{"formula": "OsSb", "sg": "P6_3/mmc, hexagonal", "case": "(10-10)-oriented surface", "xc": "r²SCAN", "E_vac − EF [eV]": 4.86}
{"formula": "Sc2InTe", "sg": "P63/mmc", "case": "(10-10) surface", "xc": "r²SCAN", "remark": "on (10−10), with the saddle 0.15 eV below the gas", "ΔE‡_diss from NH3(g) (r²SCAN) [eV]": 0.00}
{"formula": "CaCs2Br4", "sg": "I4/mmm, tetragonal", "xc": "r²SCAN+rVV10", "formation energy per atom [eV/atom]": -2.19}
{"formula": "pyrite-type MgSe2", "sg": "Pa-3", "case": "(100) surface, sites: 1", "xc": "the study of adsorption in the RPA (on RPBE's orbitals and r²SCAN's structures)", "RPA adsorption energy of CO [eV]": -0.33}
{"formula": "Ni7BeSi16", "sg": "Fm-3m", "xc": "r²SCAN", "atomic volume [Å^3/atom]": 13.1}
{"formula": "HfCuSi", "sg": "Pnma", "case": "(112) surface", "xc": "r²SCAN", "E_vac − EF [eV]": 4.32}
{"formula": "Sr7Pa4HfF44", "sg": "P1", "xc": "HSE06", "calculated minimum vertical gap between the valence and conduction bands [eV]": 3.93}
{"formula": "Ba7Sr8YO32", "sg": "P1, triclinic", "xc": "r²SCAN", "remark": "the magnetic order is undecided", "maximum on-site magnetic moment [μB]": 0.48, "volume magnetization μ0M [T]": 0.02, "E(lowest non-FM order) − E(FM) [meV per magnetic atom]": 0.0}
{"formula": "Ga2SiSe", "sg": "I-42d, tetragonal", "xc": "HSE06", "calculated minimum vertical gap between the valence and conduction bands [eV]": 1.86}
{"formula": "W2Li2O7", "sg": "P-1, triclinic", "xc": "r²SCAN+rVV10", "atomic volume [Å^3/atom]": 12.1, "lab value": "volume 12.26 Å³/atom (diffraction)"}
{"formula": "CaBa2P2", "sg": "P2_1/c, monoclinic", "xc": "r²SCAN+rVV10", "formation energy per atom [eV/atom]": -1.31}
{"formula": "HfRa4O6", "sg": "R-3c, rhombohedral", "case": "(10-10)-oriented surface", "xc": "r²SCAN", "γ_surf [J/m2]": 0.75}
{"formula": "PtMg", "sg": "P4/mmm, tetragonal", "case": "(101)-oriented surface", "xc": "RPBE", "remark": "on (101), next to Pt", "RPBE dissociative adsorption energy of H2 (adjacent fragments) [eV]": -0.32}
{"formula": "YAsTe", "sg": "Pnma", "xc": "r²SCAN with spin-orbit coupling", "energy gap at the r²SCAN level with spin–orbit interaction [eV]": 0.33}
{"formula": "GeMoO2", "sg": "R-3m, rhombohedral", "xc": "r²SCAN", "mass per unit volume [g/cm^3]": 7.09, "energy relative to competing phases [meV per atom]": 304, "atomisation energy per atom [eV/atom]": 5.08, "total density of states (TDOS) at EF [per eV per atom]": 0.29}
{"formula": "Ga2ZnGeN4", "sg": "P1, triclinic", "xc": "HSE06", "calculated energy gap [eV]": 2.92, "lab value": "Ga2ZnGeN4 (alloy, P63mc): band gap 3.02 eV"}
{"formula": "AgNi(CN)4", "sg": "Cmcm", "xc": "PBEsol with ACBN0's U's", "⟨U_p⟩ (ACBN0, most electronegative anion) [eV]": 1.9}
{"formula": "Mo2BC", "sg": "Cmcm, orthorhombic", "case": "(010)-oriented surface", "xc": "PBEsol", "E_vac − EF [eV]": 4.29}
{"formula": "MgCd16Zn7Se16S8", "sg": "Pm", "xc": "HSEsol", "magnetic moment per atom [μB/atom]": 0.00}
{"formula": "Hf4SiC2", "sg": "Cmcm, orthorhombic", "xc": "r²SCAN", "elongation of the Wulff shape": 1.09, "equilibrium crystal shape (ECS) flatness": 1.025, "percentage area of the main crystallographic form in the equilibrium habit [%]": 53, "weighted surface energy of the Wulff shape [J/m2]": 2.09, "formation energy of a 5-nanometer particle [eV/atom]": -0.625, "equilibrium morphology sphericity": 0.89}
{"formula": "PtPdNb6", "sg": "Pm-3, cubic", "xc": "RPBE", "remark": "−2.82 eV and −2.02 eV on other faces", "DFT (RPBE) adsorption energy for O* [eV]": -3.062}
{"formula": "ordered Sc1.5In0.5N", "sg": "P6_3/mmc, hexagonal", "xc": "HSE06", "calculated energy gap [eV]": 0.00}
{"formula": "LiCa2Si3", "sg": "Pnnm", "xc": "r²SCAN", "atomic volume [Å^3/atom]": 21.5, "lab value": "volume 21.59 Å³/atom (diffraction)"}
{"formula": "X2-Lu2SiO5", "sg": "C2/c, monoclinic", "xc": "r²SCAN", "magnetic moment per atom [μB/atom]": 0.00}